| formula | space group | system | functional | remark | result | observed |
|---|---|---|---|---|---|---|
| C34H22S4 | C2/m | at 1 GPa | DFT-LDA | - | directionally averaged hole effective mass (harmonic mean) 1.035 mₑ | - |
| 1T-PtS₂ | - | - | DFT-LDA | - | calculated direct gap E_g,dir 0.794 eV | - |
| trigonal Nb1 Se1 Te1 | P3̄m1 | - | HSE06+D3(BJ) | - | frequency of the lowest Γ-point optical mode (negative values denote imaginary frequencies) 26.28 cm^-1 | - |
| triclinic O1 Rb2 Sb2 Se3 | P1 | - | hybrid DFT (HSE06) | - | calculated direct gap E_g,dir 2.832 eV | - |
| ScPdSn2 | P4/nmm | on the lattice of GdPdSn2 | DFT (PBEsol) | - | mean nearest-neighbour distance 2.914 Å; average nearest-neighbor distance at the 12-coordinate Sc site 3.186 Å | - |
| Cs2CdGeTe4 | I-42m | - | hybrid DFT (HSE06) | - | a-axis length 9.248 Å; lattice constant c 7.476 Å; ρ_calc 4.993 g/cc; mean nearest-neighbour distance 2.927 Å | - |
| monoclinic O8 S3 Te1 | C2 | - | hybrid DFT (HSE06) | doubtful | effective mass of electrons 1.86 mₑ | - |
| orthorhombic Br2 Cl2 Cu1 In1 Tl1 | Cmmm | - | DFT (r2SCAN) | doubtful: it includes the strain energy of another functional's geometry | ΔH_f -0.85 eV/atom | - |
| tetragonal Co1 Cu1 Pt4 Ru2 | P4/mmm | -1.5% biaxial strain parallel to (001), zero out-of-plane strain | rVV10 | - | strain-induced change in total energy 10.49 meV atom⁻¹; mean in-plane stress (negative in compression) -8.060 GPa | - |
| monoclinic Se3 Si1 Yb4 | P2/c | - | PET-OMat-S (machine-learned potential) | - | polycrystalline shear modulus in the Voigt-Reuss-Hill approximation 41.19 GPa; polycrystalline Young's modulus (Hill) 104.7 GPa; frequency of the highest optical mode at Γ in the computed cell 329.3 cm^-1; energy difference ΔE with respect to the I4/mmm ordered configuration 1.618 meV atom⁻¹; ν_VRH 0.271; longitudinal acoustic velocity (polycrystalline average) 3.896 km s⁻¹ | - |
| trigonal Pt2 S2 Se4 Zr1 | P3m1 | - | r2SCAN+D3(BJ) | - | average volume per atom 21.6 A^3/atom | - |
| trigonal O8 P2 Sr1 Zr1 | P3̄m1 | - | MACE-MPA-0+D3(BJ) (machine-learned potential) | - | bulk modulus B_0 69 GPa | - |
| Mo2AuSe4 | Fd-3m | - | N12 | not the ground state | calculated E_gap 0.00 eV | - |
| tetragonal Al3 Cu4 | I4/mmm | -0.5% [001] uniaxial strain | EAM (force field) | - | average volume per atom 13.6 A^3/atom | - |
| In3GaS4 | Cm | -2% biaxial strain in the (100) plane | r2SCAN+D3(BJ) | - | a-axis length 16.44 Å; unit cell dimension b 3.715 Å; lattice constant c 6.465 Å; ρ_calc 4.603 g/cc; mean nearest-neighbour distance 2.427 Å; min. In–1NN distance 2.473 Å | - |
| orthorhombic Hg1 Te3 Zn2 | Imm2 | - | SG4 | - | ΔH_f -0.27 eV/atom | - |
| tetragonal Hf3 Nb1 O8 | P4̄m2 | - | rev-vdW-DF2 | doubtful: the cell isn't fully relaxed | DOS near E_F (about ±0.4 eV) 0.307 states/eV per atom | - |
| orthorhombic ordered Sn₀.₅Ge₀.₅ | Pmma | - | DFT-LDA | - | DOS near E_F (about ±0.4 eV) 0.112 states/eV per atom; polycrystalline shear modulus in the Voigt-Reuss-Hill approximation 29.61 GPa; polycrystalline Young's modulus (Hill) 75.19 GPa; ν_VRH 0.270; H_V (empirical estimate) 4.471 GPa; longitudinal acoustic velocity (polycrystalline average) 4.097 km s⁻¹ | - |
| orthorhombic ordered NaSi₀.₇₅Ge₀.₂₅ | Pmm2 | - | DFT (r2SCAN) | - | DOS near E_F (about ±0.2 eV) 0.261 states/eV per atom | - |
| tetragonal Au9 In1 Sn2 | P4/mmm | - | DFT (PBEsol) | - | ρ_calc 15.96 g/cc; mean nearest-neighbour distance 2.947 Å; a-axis length 4.182 Å; lattice constant c 12.63 Å; average nearest-neighbor distance at the 12-coordinate Au site 2.964 Å | - |
| Mn6GaGe | P-6m2 | - | MACE-MPA-0 (machine-learned potential) | - | elastic tensor component C44 47.84 GPa; ν_VRH 0.226; longitudinal acoustic velocity (polycrystalline average) 4.603 km s⁻¹; shear sound speed (polycrystalline) 2.738 km s⁻¹; Θ_D (elastic) 392.5 K | - |
| trigonal Ba1 Hf1 O8 Sb2 | P3̄m1 | - | DFT (PBEsol) | - | frequency of the lowest Γ-point optical mode (negative values denote imaginary frequencies) -72.19 cm^-1 | - |
| rhombohedral Be2 S5 Zn3 | R3m | at the lattice parameters of Be₂Zn₃Se₅ | MN12-SX | - | calculated E_gap 3.09 eV | - |
| Y2ReRu2 | Immm | - | DFT (r2SCAN) | - | Θ_D (elastic) 266.6 K | - |
| Ge3Bi2Te6 | R-3m | +1.8% shear strain between [1-100] and [0001] | r2SCAN+rVV10 | - | effective mass of electrons 0.12 mₑ | - |
| orthorhombic Bi2 O5 Pb1 | Cmc2₁ | - | TASK | - | calculated direct gap E_g,dir 1.909 eV | - |
| monoclinic C₁₀H₁₈ | P2₁/c | at 1.5 GPa | SCC-DFTB+LJ (tight binding) | - | effective mass of electrons 1.82 mₑ | - |
| rhombohedral Cl3 Cs1 In1 | R3̄ | - | hybrid DFT (HSE06) | - | calculated E_gap 2.17 eV | Cl3 Cs1 In1 (charge-ordered distorted double perovskite, I4/m): optical gap = 2.9 eV (300 K, optical absorbance in diamond anvil cell) |
| trigonal Cd1 S1 Sn1 | P3m1 | - | HSE12s | - | calculated E_gap 0.00 eV | - |
| trigonal C1 Ti2 | P3̄m1 | at the lattice parameters of CV₂ | MS0 | - | DOS near E_F (about ±0.2 eV) 0.534 states/eV per atom; average Fermi velocity 3.262 10⁵ m/s | - |
| CuAl₂O₄ spinel | - | - | DFT (r2SCAN) | - | net magnetic moment μ 0.14 Bohr magnetons per atom | - |
| Cu4Hg2SiGeS4Se4 | P1 | - | hybrid DFT (HSE06) | - | calculated E_gap 1.09 eV | - |